Calculated properties

grossite calcium dialuminate by a hybrid's calculation of manganese's light (HSE06 ΔSCF on r2SCAN+U's structure, scaled to measurement) -> photon energy of Mn(II) emission 2.263 eV
Ca23Hf4MoO32 in Cmmm by HSE06 -> calculated band gap 1.57 eV
TiTa2B2 in P4/mbm, (001) face, slab: large by r2SCAN -> adsorption energy E_ads of H at the r2SCAN level -1.257 eV
Ni5Rh6 in P-1 by r2SCAN+rVV10 (remark: 71% if the elements aren't told apart) -> Wulff area ratio A_{hkl}/A_total for the dominant form 18 %
T′-La2CuO4 in I4/mmm, (102) surface by r2SCAN (remark: may be polar) -> surface energy γ 0.99 J/m²
LaGeS3 in P21/c, (100) face by HSE06, as a correction to r2SCAN+rVV10 -> HSE06-calculated ionization energy (IE) 6.10 eV, depth of the HSE06 conduction band minimum below the vacuum level 3.25 eV
Cu2CdGeTe4 in I-42m by r2SCAN -> atomic volume 28.7 Å3/atom
PrThCo4 in R3m by r2SCAN -> atomic volume 16.5 Å3/atom
Ga7Sn8MoF40 in P-1 by r2SCAN -> formation energy -2.66 eV per atom
Hf7ZrO16 in I-4m2 by r2SCAN0 -> formation energy -3.83 eV per atom
La2MoN3 in C2/m by r2SCAN -> atomic volume 15.9 Å3/atom
magnesium metagermanate in R3c, (01-15) face by r2SCAN -> surface energy γ 1.50 J/m²
HfZr3O in R-3, (0001) face by r2SCAN -> surface energy γ 1.82 J/m²
Y2Cu3Si in Pmm2 by RPBE (remark: −0.55 eV on another face) -> E_ad of H using RPBE -0.76 eV
ordered Ge0.4375Si0.5625 in P1 by r2SCAN -> net magnetization 0.00 μ_B/atom
Sc4Te2Se in R-3m, (10-14) surface by r2SCAN -> electron work function 2.98 eV
orthorhombic BiSbSe3 in Pnma by HSE06 -> calculated direct band gap 1.33 eV
face-centered cubic lead, (210) face by r2SCAN+rVV10 -> electron work function 3.83 eV; vs lab value: Pb (Fm-3m): work function = 4.1 eV (approximate value, photoelectric)
ordered Mg0.75Cd0.25Se in P-43m, Ag substitutional on Mg (AgMg) by the study of a defect (r2SCAN+rVV10, against HSE06's band edges, with one trapped carrier's self-interaction removed) -> defect formation enthalpy at mid-gap E_F under the growth conditions most favourable to the defect 0.62 eV
Pt4Si in P4/nmm by r2SCAN -> bulk modulus B 242 GPa
ThSi2 in I41/amd by PBEsol -> atomic volume 20.0 Å3/atom; vs lab value: volume = 20.35 Å³/atom (diffraction)
ZrSnSe4 in Imm2 by r2SCAN+rVV10 -> net magnetization 0.00 μ_B/atom
PdGeS3 in C2/m, Sb substitutional on Ge (SbGe) by the study of a defect (r2SCAN+rVV10, against HSE06's band edges) -> defect formation enthalpy at mid-gap E_F under the growth conditions most favourable to the defect 1.09 eV
YO(NO3) in Pcca by r2SCAN -> ε_elec from r2SCAN 3.29
ZrIrZn in Pnma, (210) surface, slab: large by RPBE -> E_ad of C using RPBE 2.14 eV, E_ad of O using RPBE -0.95 eV, RPBE adsorption energy of C relative to that of O 3.09 eV
DyH2I in R-3m by optB86b-vdW (remark: 4f moments left out) -> net magnetization 0.00 μ_B/atom
Ca2Zn17 in R-3m by RPBE (remark: +3.01 eV and +3.24 eV on other faces) -> E_ad of C using RPBE 3.47 eV
beta-NaFeO2-type zinc germanium nitride, ISPIN = 1 by r2SCANh -> calculated band gap 3.13 eV; vs lab value: ZnGeN2 (Pna21): band gap = 3.3 eV (approximate value)
YInSe3 in Cmc21 by r2SCAN+rVV10 -> exfoliation energy 15.7 meV/Å^2, exfoliation energy without dispersion correction 3.36 meV/Å^2
monoclinic copper germanium sulfide in Cc, H interstitial defect (H(i)) by the study of a defect (r2SCAN, against HSE06's band edges) -> defect formation enthalpy at mid-gap E_F under the growth conditions most favourable to the defect 1.66 eV
Sr8As5Cl in I-4 by r2SCAN+rVV10 -> theoretical density 4.42 g/cm³, ΔE vs. competing phases -6 meV/atom, crystal binding energy relative to isolated atoms 3.86 eV per atom
Y2PS in R-3m, (10-14) surface by r2SCAN -> electron work function 2.68 eV